Calculated properties

SevenNet-l3i5 (machine-learned potential) gives ZnAgPSO3 in #1 an energy of formation of -1.3 eV per atom. PET-OMat-S (machine-learned potential) predicts that Ta at the Zr position (Ta_Zr) (site 3 of 3) in Zr5HfP6 in #12 (on 1 of 15 sublattice sites) has a substitution energy of 1.9 eV. HISS+SOC predicts that Sn2ZnBeAs4 (100) in #82 (5.7 Å thick layer) has a calculated smallest direct gap of 1.474 eV. GGA-PBEsol predicts that AlZnCa6 in #139 has a lowest optical phonon at the zone centre (negative if imaginary) of 51.69 cm⁻¹. HSE06 hybrid DFT predicts that Ga3Rh2RuSc3 in #189 has a calculated band gap of 0.0 eV. BEEF-vdW gives Zn2AuLaSi in #44 (remark: doubtful: it includes the strain energy of another functional's geometry) an energy of formation of -0.5 eV per atom. optB88-vdW gives Mo2WTi2Ta in #123 a volume of 16 Å³ per atom. HSE06 hybrid DFT predicts that the (001) surface of InCrO3 in Pnma (7.7 Å film) (remark: not the ground state) has an ionization potential of 6.3 eV. MACE-MPA-0 (machine-learned potential) gives a neutral Mn vacancy in MnCo4Ga3 in R-3m (32-atom cell, from the pure elements) a defect formation energy of 2.0 eV. GGA-PBEsol predicts that W at the Mo position (W_Mo) in Ir3Ge7-type trimolybdenum heptaantimonide (16.7% W doping) has a density of states within about 0.4 eV of the Fermi level of 0.822 states/eV per atom. sX-LDA predicts that a 2D sheet of Mo2Te3Se (remark: doubtful) has an electron affinity of 3.8 eV. GGA-PBEsol gives a neutral Si-on-Ge antisite (Si_Ge) (site 1 of 2) in GeSi5 in #146 (48-atom supercell, Si-rich conditions) a defect formation energy of 0.1 eV. GGA-PBEsol gives a slab model of the (110) surface of Pd2Ba3Ge4 (thickness t ≈ 8 Å (ordered-cell indices)) a density of states within about 0.2 eV of the Fermi level of 0.673 states/eV per atom. HSE06 hybrid DFT gives Hg at the In position (Hg_In) in GaIn6N7 in #148 (on 1 of 12 sublattice sites) a substitution energy of 3.5 eV. HSE06 hybrid DFT gives a slab model of the (10-10) surface of PdGdSb (thickness: approx. 8 Å) (remark: doubtful) a calculated band gap of 0.2 eV. r2SCAN+D4 predicts that Ga3InP3As (11-20) in #160 (9.9 Å thick layer) has an ionization potential of 5.3 eV. r2SCAN meta-GGA predicts that S at the Se position (S_Se) (site 3 of 4) in Mn3Se4Te2 in #156 (on 1 of 16 sublattice sites) has a density of states within about 0.4 eV of the Fermi level of 0.342 states/eV per atom, a spin polarisation near the Fermi level of 70.80 %, a net spin moment of the cell of 36.78 μB and a largest spin moment on one atom of 3.541 μB. r2SCAN meta-GGA predicts that InCu2Sc2 (100) in #127 (14.3 Å thick layer) has a surface energy of 1.6 J/m². GGA-PBEsol predicts that FeRuLaSi2 (100) in #119 (8.2 Å thick layer) has a net moment of 0.2 μB per atom. DFT-LDA predicts that the (100) surface of La3Ni7Cu2 in C2/m (12.3 Å film) has a density of states within about 0.2 eV of the Fermi level of 0.675 states/eV per atom. GGA-PBEsol predicts that Ti6C3N2 in #12 has a bulk modulus of 232 GPa. TM gives a neutral N interstitial in Ba8Au2AgP in P2/m (24-atom cell) a density of states within about 0.4 eV of the Fermi level of 0.789 states/eV per atom. HISS gives Bi at the Ta position (Bi_Ta) (site 3 of 3) in Nb4Ta3N7 in #156 (16.7% Bi doping) (remark: doubtful) a net spin moment of the cell of 0.248 μB and a largest spin moment on one atom of 0.025 μB. PBE0 predicts that cinnabar-type mercury oxide has a calculated widest gap near the Fermi level of 3.128 eV and a calculated gap between filled and empty levels of 3.128 eV. Experimentally, HgO (Pnma) has a band gap of 1.9 eV (powder).